DFT results

1. CoAgRuTa (Pmmm, orthorhombic): LDA (VWN) electronic DOS in a window of about ±0.2 eV centered on the Fermi energy 0.736 states/eV per atom, Fermi-surface average of v_F 2.617 10⁵ m/s, spin polarization ratio near the Fermi energy -56.55 %, largest on-site spin moment 0.656 μ_B
2. NaZnSb (P4/nmm): DFT-LDA (remark: doubtful) electronic DOS in a window of about ±0.2 eV centered on the Fermi energy 0.122 states/eV per atom
3. Ni₆CoPt (P4/mmm, tetragonal): MACE-MPA-0 (machine-learned potential) lowest q = 0 optical phonon frequency ν_opt (minus sign if imaginary) 113.6 cm^-1
4. BiSb₃SeTe₅ (R3m, rhombohedral), -1% (0001) biaxial strain: MACE-MPA-0+D3(BJ) (machine-learned potential) energy relative to the unstrained structure 1.102 meV per atom, ⟨σ_∥⟩ (tension positive) -0.570 GPa
5. NaNbO3 (R3m), +1.6% uniaxial strain along [0001]: DFT (PBEsol) (remark: doubtful) harmonic mean of the directional hole effective masses 1.631 mₑ
6. rhombohedral AlLaO₃ (R3̄c, rhombohedral), +3% biaxial strain parallel to (112̄0), zero out-of-plane strain: DFT-LDA harmonic mean of the directional hole effective masses 1.354 mₑ, energy relative to the unstrained structure 26.61 meV per atom, ⟨σ_∥⟩ (tension positive) 13.18 GPa
7. PdCo₄Fe₅ (P4/m, tetragonal), -2.4% strain along the [110] axis, no transverse cell relaxation: DFT (PBEsol) average nearest-neighbor distance 2.409 Å, shortest center-to-vertex distance in the Pd coordination polyhedron 2.534 Å, first-shell Pd bond distance (max.) 2.815 Å
8. HgSnS₂ (R3m, rhombohedral): r2SCAN+rVV10 lowest q = 0 optical phonon frequency ν_opt (minus sign if imaginary) 20.63 cm^-1
9. wurtzite InSb, +1% (112̄0) biaxial strain: revPBE+D3(BJ) atomic volume 35.2 Å³ per atom; vs expt.: unstrained InSb (F-43m): volume = 33.98 Å³/atom (diffraction)
10. ordered SrHf₀.₅Ti₀.₅O₃ (P4/mcc, tetragonal): PBEsol+U m_e* 0.79 mₑ
11. α-Ti, sheared by +3.6% between the [0001] and [11̄00] axes: revPBE lowest q = 0 optical phonon frequency ν_opt (minus sign if imaginary) 130.6 cm^-1
12. GaCe₂Sb₄As (I4mm, tetragonal): DFT (PBEsol) unit-cell parameter a 4.392 Å, unit-cell edge length c 19.57 Å, D_calc 8.021 g cm⁻³, average nearest-neighbor distance 3.106 Å
13. Zn₂MgO₃ (Imm2, orthorhombic): vdW-DF harmonic mean of the directional hole effective masses 0.728 mₑ
14. Chevrel-phase TlMo₆Se₈: GFN1-xTB (tight binding) electronic DOS in a window of about ±0.4 eV centered on the Fermi energy 0.840 states/eV per atom
15. InSbSe₃, 2D sheet, fixed BiSbSe₃ cell: HSEsol calculated smallest valence-to-conduction band gap at the same k-point 1.564 eV
16. ordered Cd₀.₅Hg₀.₅Te (P6̄m2, hexagonal), relaxed from orthorhombic Amm2: PET-MAD-S 1.6 (machine-learned potential) energy relative to the P6̄m2 phase 0.00 meV per atom
17. Zn₂GeO₃ (P3m1, trigonal): PBE+D2 calculated smallest valence-to-conduction band gap at the same k-point 1.089 eV
18. TiMoN2 (P-3m1): DFT (r2SCAN) Fermi-surface average of v_F 3.822 10⁵ m/s
19. LaZn₂ (Fd3̄m, cubic): DFT (PBE) (remark: doubtful) electronic DOS in a window of about ±0.2 eV centered on the Fermi energy 0.485 states/eV per atom
20. YGaP2 (P3m1), on the lattice of InGaP2: GW (G₀W₀@PBE) calculated smallest valence-to-conduction band gap at the same k-point 1.843 eV
21. Suzuki-type MgLi₆Cl₈ (Fm3̄m, cubic): DFT (PBEsol) atomic volume 17.5 Å³ per atom
22. Ni₂PtFe (Pmm2, orthorhombic): DFT (r2SCAN) total magnetic moment per atom 1.24 μB per atom
23. Pb₃SnS₄ (Cmmm, orthorhombic), under an applied pressure of 4 GPa: CHGNet 0.3.0 (machine-learned potential) atomic volume 24.4 Å³ per atom
24. Cd₂As₃I (C2/c, monoclinic): HSE06@PBE calculated energy band gap 1.23 eV
25. ordered W₀.₅Mo₀.₅S₂, 2D sheet, both in-plane lattice constants changed by +1.5%: PET-OMAD-S (machine-learned potential) energy relative to the unstrained structure 6.869 meV per atom, average in-plane stress σ_2D (+ tensile, − compressive) 2.494 N/m
26. Co₂CuO₄ (R3m, rhombohedral), ε_[0001] = +1%, uniaxial: DFT (PBEsol) unit-cell parameter a 5.627 Å, unit-cell edge length c 14.25 Å, D_calc 6.258 g cm⁻³, average nearest-neighbor distance 1.890 Å, shortest center-to-vertex distance in the Cu coordination polyhedron 1.926 Å, first-shell Cu bond distance (max.) 2.005 Å
27. CSiO₄ (C222₁, orthorhombic): MACE-MPA-0 (machine-learned potential) lowest q = 0 optical phonon frequency ν_opt (minus sign if imaginary) 83.62 cm^-1
28. TiNbGe₂Si₂ (F222, orthorhombic): DFT (PBE) (remark: without LO-TO splitting) maximum zone-center phonon frequency (no LO-TO splitting) 360 cm^-1
29. TiSnAs2Se2 (Imm2): optB88-vdW electronic DOS in a window of about ±0.2 eV centered on the Fermi energy 0.703 states/eV per atom
30. GaLiCs₂H₄F₂ (C2/m, monoclinic): PBE+D4 calculated energy band gap 2.56 eV
31. WTa₅C₆ (Cmmm, orthorhombic): RPBE (remark: doubtful: it includes the strain energy of another functional's geometry) heat of formation -0.51 eV per atom
32. SnSi₆C₇ (R3m, rhombohedral), +1% (0001) biaxial strain: DFT (PBEsol) calculated smallest valence-to-conduction band gap at the same k-point 2.275 eV